Computed values

* Sn3F8 [P21/c]: hybrid DFT (HSE06) theoretical energy gap 4.5 eV
* LiCaN [Pnma]: hybrid DFT (HSE06) theoretical energy gap 2.4 eV
* alpha-Na2MgPb: r2SCAN+rVV10 theoretical energy gap 0.0 eV [experiment: band gap = 0 eV (metallic, no gap)]
* YbZn5 [P6/mmm]: DFT (PBEsol) theoretical energy gap 0.0 eV